When a neutral Si vacancy (site 11 of 15) in SnSi15 (Cm) (48-atom cell, Sn-rich) is calculated with GGA-PBEsol (remark: doubtful), the formation energy is 1.12 eV. We ran r²SCAN+SOC on Cl$_{\mathrm{Te}}$ (site 6 of 6) in Cd3 Hg1 Te6 Zn2 (P1) (1 in 18) and found that its computed widest gap near the Fermi level is 0.720 eV and its computed gap between filled and empty levels is 0.000 eV. We ran GGA-PBEsol on Fe$_{\mathrm{In}}$ (site 1 of 3) in As2 B1 In3 Sb2 (P1) (1 in 12) and found that its substitution energy is 1.28 eV. When the (010) facet of Mg2 Sc1 Sn3 (Cmmm) (21.4 Å film) is calculated with HSE06 hybrid DFT (remark: doubtful: it includes the strain energy of another functional's geometry), the surface energy is 0.47 J/m². When neutral V$_{\mathrm{P}}$ (site 5 of 7) in Al2 Ga6 N1 P7 (Pm) (32-atom cell, from the pure elements) is calculated with GGA-PBEsol, the formation energy is 3.00 eV. We ran r2SCAN meta-GGA on Ca1 Cd1 Mg2 Se1 Te3 (Immm) and found that its bulk modulus is 50 GPa. When Ce2 Cu1 In1 Pt1 (Pmc2$_{1}$) is calculated with HSE12s (remark: doubtful: it includes the strain energy of another functional's geometry), the energy of mixing from Ce2Pt2In and Ce2Cu2In in the P4/mbm structure is -34.78 meV/atom. When a free-standing 2D crystal of Hf1 Se6 Ta2 (C2/m) (2 layers) is calculated with HSE06+D3(BJ), the work function is 4.98 eV. When Ba1 Mg2 Te3 (Immm) is calculated with HSE06 hybrid DFT, the computed band gap is 1.58 eV. When TiPt3 (Pm-3m) is measured, the work function is 5.02 eV (single crystal, (111) face, ultraviolet photoelectron spectroscopy). We ran r²SCAN+D3(BJ)-ATM+SOC on the (0001) facet of D024 TiPt$_{3}$ (6.7 Å film) and found that its work function is 5.24 eV. When Mg1 Se4 Te1 Zn4 (Imm2) is calculated with HLE16, the electron effective mass is 0.20 electron masses. When the (100) surface of TbNi2B2C (I4/mmm) (7.0 Å film) is calculated with GGA-PBEsol, the mean distance to the nearest neighbour is 1.819 Å, the distance between the film's outermost nuclei is 5.415 Å and the shortest distance between two atoms is 1.456 Å.